First-principles data

GeSi11 (space group P-4m2, no. 115), ε_biax = +2.4% in the (001) plane | revPBE | mean atomic volume 21.7 Å³/atom
CsPbI3 (cesium lead iodide) (space group Pm-3m, no. 221) | DFT (PBEsol) | mean atomic volume 48.6 Å³/atom [observed: CsPbI3 (Pnma): volume = 44.39 Å³/atom (293 K, diffraction)]
TiO2 (space group Cmc21) | MACE-MPA-0 (machine-learned potential) | mean atomic volume 24.9 Å³/atom [observed: TiO2 (P42/mnm): volume = 10.41 Å³/atom (diffraction)]
Ga6InAs7 (space group R3m, no. 160), 4 GPa | GFN1-xTB (tight binding) | mean atomic volume 22.8 Å³/atom
Y3Fe4Co9B2 (space group P6/mmm) | DFT (PBE) | mean atomic volume 13.1 Å³/atom
HfSn3F10 (space group Pmmm, no. 47), 3 GPa | DFT (PBE) | mean atomic volume 13.5 Å³/atom
GaInAl2S6 (space group R3, no. 146), 6 GPa | PET-OMAD-S (machine-learned potential) | mean atomic volume 17.4 Å³/atom
2H-CuAlO2 (space group P63/mmc), at 8 GPa | DFT (LDA) | mean atomic volume 9.2 Å³/atom [observed: CuAlO2 (P63/mmc) at ambient pressure: volume = 9.99 Å³/atom (diffraction)]
westerveldite (iron arsenide), ε_biax = -1.2% in the (010) plane | DFT (PBE) | mean atomic volume 13.4 Å³/atom [observed: unstrained FeAs (Pnma): volume = 13.82 Å³/atom (diffraction)]
HfSnO4 (space group P21212) | DFT (PBEsol) (remark: doubtful: the cells may differ in a second way, such as a distortion that only some of them made, so their differences needn't come from the stated change) | mean atomic volume 12.0 Å³/atom
SnZnO2 (space group P4/nmm, no. 129) | r2SCAN+D3(BJ) | mean atomic volume 14.5 Å³/atom
AlInCu2O4 (space group P-3m1, no. 164) | DFT (PBEsol) | mean atomic volume 11.8 Å³/atom
LuYSi2O7 (space group C2, no. 5), -1.6% uniaxial strain parallel to [001] | DFT (PBEsol) | mean atomic volume 12.7 Å³/atom
In2Ga2As3P (space group P3m1) | DFT (r2SCAN) | mean atomic volume 24.9 Å³/atom
ZnMnPI (space group Cm, no. 8), ε_biax = +1.5% in the (010) plane | PET-OMat-S (machine-learned potential) | mean atomic volume 27.5 Å³/atom
Mo4HfZrN6 (space group P-3m1, no. 164), -2% uniaxial strain parallel to [0001] | DFT (PBEsol) | mean atomic volume 10.3 Å³/atom
Ru2NbTa (space group P4mm, no. 99), ε_biax = +4.5% in the (110) plane | DFT (r2SCAN) | mean atomic volume 16.5 Å³/atom
NbTaCN (space group P4/mmm, no. 123), +1.5% uniaxial strain parallel to [001] | DFT (r2SCAN) | mean atomic volume 11.0 Å³/atom
ZrSiO4 (zirconium silicate) (space group I41/amd, no. 141), -1.5% uniaxial strain parallel to [110] | DFT (PBE) | mean atomic volume 11.2 Å³/atom [observed: unstrained ZrSiO4 (I41/amd): volume = 10.95 Å³/atom (diffraction)]
Co6NbW (space group P4/mmm, no. 123) | PET-MAD-S 1.6 (machine-learned potential) | mean atomic volume 11.5 Å³/atom
FeMgSrH6 (space group F-43m, no. 216) | DFT (PBE) | mean atomic volume 9.5 Å³/atom
AlB3N4 (space group Imm2, no. 44), 1 GPa | MACE-MPA-0+D3(BJ) (machine-learned potential) | mean atomic volume 9.2 Å³/atom
Sr2SbVO6 (space group Pm) | DFT (PBE) | mean atomic volume 16.3 Å³/atom
TiTa2C3 (space group Immm, no. 71), ε_biax = -1% in the (010) plane | DFT (PBE) | mean atomic volume 10.7 Å³/atom